First-principles data

WMo3Se4Te4 (P3m1, #156)
functional: HSE
calculated smallest direct gap: 0.760 eV

RbNaMg2P2 (P4mm, #99)
functional: CAM-B3LYP
calculated smallest direct gap: 4.709 eV

CoPtGe2Si2 (R-3m)
functional: GGA-PBEsol
lowest optical phonon at the zone centre (negative if imaginary): 74.38 cm⁻¹
resistivity from phonons at 300 K (in the basal plane): 16.13 μΩ cm
resistivity from phonons at 300 K (along c): 22.86 μΩ cm
electron-phonon coupling constant λ: 0.365
electrons' mean free path at 300 K: 9.991 nm

Sb2O3 (P21/c), -2.4% biaxial strain in the (010) plane
functional: rVV10
lowest optical phonon at the zone centre (negative if imaginary): 30.27 cm⁻¹

TiAuIn2 (P4/mmm, #123), -2.4% axial strain in the [001] direction
functional: HSE
calculated band gap: 0.0 eV

Ba2ZnO2I2 (C2/m, #12), constrained to the Sr2ZnO2I2 lattice
functional: r²SCAN
remark: doubtful: two programs disagree under PBEsol
mean distance from the Ba site to its 3 nearest neighbours: 2.561 Å

LiLa2AuO2S2 (P-4m2, #115)
functional: r²SCAN
calculated band gap: 1.8 eV

SrPbC4N4S4 (C2, #5), constrained to the BaPbC4N4S4 lattice
functional: SevenNet-l3i5 (machine-learned potential)
remark: without LO-TO splitting
highest zone-center phonon: 2069 cm⁻¹

Rb2MgCdF6 (Fm-3m, #225), (001) in-plane biaxial strain of +1.5%
functional: GGA-PBEsol
lowest optical phonon at the zone centre (negative if imaginary): 64.48 cm⁻¹
mean electronic relative permittivity: 2.337
long-wavelength refractive index (mean over directions): 1.529
birefringence (extraordinary less ordinary index): -0.002

Ca4NPTe (Cmcm, #63)
functional: HSE
calculated smallest direct gap: 1.867 eV

MgPt2Al (I4/mmm, #139)
functional: r²SCAN
density: 12.42 g/cm³
mean distance to the nearest neighbour: 2.700 Å
lattice constant a: 4.095 Å
lattice constant c: 7.039 Å
mean distance from the Al site to its 12 nearest neighbours: 2.765 Å

MoSeTe (P-3m1, #164)
functional: GGA-PBEsol
density of states within about 0.2 eV of the Fermi level: 0.477 states/eV per atom

silver aluminum sulfide (Pna21, #33), external pressure of 6 GPa
functional: r2SCAN+D4
calculated band gap: 2.9 eV
measured: AgAlS2 (I-42d) at ambient pressure: band gap 3.13 eV (single crystal, room-temperature gap)

MgMoSe4 (C2/c, #15), (010) in-plane biaxial strain of -3%
functional: r2SCAN+rVV10
remark: without LO-TO splitting
highest zone-center phonon: 328 cm⁻¹

CuAu2BiIn (P3m1, #156)
functional: GGA-PBEsol
formation energy: 0.0 eV per atom

Nb5Mo3 (P4/mmm), +1% biaxial strain in the (100) plane
functional: r²SCAN
volume: 17 Å³ per atom

Sr2TiRuO6 (I4/m, #87), external pressure of 10 GPa
functional: r²SCAN
change in volume: -4.643 %

TiPdGe (P63/mmc, #194)
functional: HSE
remark: doubtful: it includes the strain energy of another functional's geometry
formation energy: -0.7 eV per atom

NiGeO3 (R-3, #148)
functional: MACE-MPA-0 (machine-learned potential)
bulk modulus: 207 GPa

antimony telluride (P-1, #2)
functional: optB88-vdW
calculated band gap: 0.3 eV
measured: Sb2Te3 (R-3m): band gap 0.3 eV (300 K)

TiCo2Ge (Fm-3m), on the lattice of TiCo2Si
functional: MS2
density of states within about 0.2 eV of the Fermi level: 0.213 states/eV per atom
mean Fermi velocity: 4.319 10⁵ m/s
spin polarisation near the Fermi level: 100 %
largest spin moment on one atom: 1.086 μB

GeSi3 (I-42d, #122)
functional: GFN1-xTB (tight binding)
volume: 23 Å³ per atom

K2TiRuO6 (Amm2, #38)
functional: LDA
density of states within about 0.2 eV of the Fermi level: 0.259 states/eV per atom

LaGaSe2 (P21, #4), +3% biaxial (001) strain at constant perpendicular cell length
functional: optB88-vdW
calculated band gap: 0.8 eV